Computed values

Task: estimate the r2SCAN result for delafossite PtCoO2.
Answer: calculated band gap 0.00 eV
Measurements on PtCoO2 (R-3m) find a band gap of 0 eV (delafossite 3R, metallic, no gap).

Q: What does HSE06+D3(BJ) give for In2GaAs3 (space group #9)?
A: The calculated band gap is 0.71 eV.

Task: estimate the LDA result for the (110) surface of Na3Cl2Br (space group I4/mmm) (8.6 Å film).
Answer: calculated band gap 4.52 eV

Q: What does rSCAN give for the (100) surface of ZrTiGe2Si2 (space group C2) (8.7 Å film)?
A: The calculated band gap is 0.00 eV.

Q: What does PBE give for the (100) W3Ge2Si4 surface (space group #42) (4.6 Å thick)?
A: The calculated band gap is 0.00 eV.

Task: estimate the HSE06@PBE result for the (11-20) surface of GeSi3 (space group R3m) (7.8 Å film, hydrogen-capped).
Answer: calculated band gap 1.82 eV

Task: estimate the PBEsol result for the (100) Au2SnTe3 surface (space group #44) (9.1 Å thick).
Answer: calculated band gap 0.00 eV

Q: What does HSE06@PBE give for Na2CdCl4 (space group Pbam)?
A: The calculated band gap is 5.10 eV.

Task: estimate the revPBE+D3(BJ) result for chalcopyrite AgGaSe2 (space group #122).
Answer: calculated band gap 0.49 eV
Experiment gives AgGaSe2 (I-42d) a band gap of 1.8 eV (chalcopyrite, 298 K).

Task: estimate the optB86b-vdW result for a (100) film of LaCuAl3 (~8 Å thick, outermost Cu replaced by Co).
Answer: calculated band gap 0.00 eV

Q: What does LDA give for the (100) ordered Sc0.6Ga0.4N surface (space group #12) (13.9 Å thick)?
A: The calculated band gap is 0.95 eV.

Task: estimate the LDA result for rutile GeO2 (space group P42/mnm).
Answer: calculated band gap 1.47 eV
As measured, it has an optical gap of 5.35 eV (rutile, direct-allowed transition).